crystal, space group, system, theory, remark, result, measured
Li5Ag3CrO6, P63cm, -, r²SCAN, -, maximum site-projected spin moment 1.860 μB, -
Zn₅SSe₃Te, Imm2, "+3% biaxial strain in the (001) plane, other dimensions held", LDA, doubtful, harmonic average of the effective mass of holes over crystal directions 0.232 m_e, -
Sn₂SSe, R3̄m, R-3m order with 50% unlike pairs, PBE, -, V/N 26.7 A^3/atom, -
SnWO₅, Pm, -, PBEsol, -, V/N 13.6 A^3/atom, -
BaSrZr₂O₆, Amm2, -, SevenNet-0 (machine-learned potential), -, V/N 15.1 A^3/atom, -
Sc2BiSbSe4Te2, -, "sheet, -2% biaxial strain in its plane", WC, doubtful, E_vac − E_CBM 3.10 eV, -
WS3, Pm-3m, -2.4% biaxial strain in the (111) plane, GFN1-xTB (tight binding), -, lowest zone-center optical phonon frequency (negative if imaginary) 79.01 cm⁻¹, -
corundum-type chromia, -, -0.75% uniaxial strain along [0001], MACE-MPA-0 (machine-learned potential), -, V/N 10.2 A^3/atom, unstrained Cr2O3 (R-3c): volume = 9.64 Å³/atom (diffraction)
CuGa, P4/mmm, -, PBE, -, lowest zone-center optical phonon frequency (negative if imaginary) 109.3 cm⁻¹, -
Nb₅C₂N₃, Immm, -, PET-OMAD-S (machine-learned potential), -, G_VRH 151.1 GPa; modulus of elasticity (Hill average) 386.3 GPa, -
LiAgCl₂, R3̄m, "-3% uniaxial strain along [0001], other dimensions held", PBEsol, -, harmonic average of the effective mass of holes over crystal directions 0.936 m_e; strain-induced change in total energy 3.719 meV/atom; uniaxial normal stress (compression negative) -2.037 GPa, -
YNbO₄ (yttrium niobate), P2₁/c, -1.2% uniaxial strain along [001], revPBE, doubtful: the differences between the cells may be largely numerical noise or rounding, electron effective mass m* 0.68 m_e, -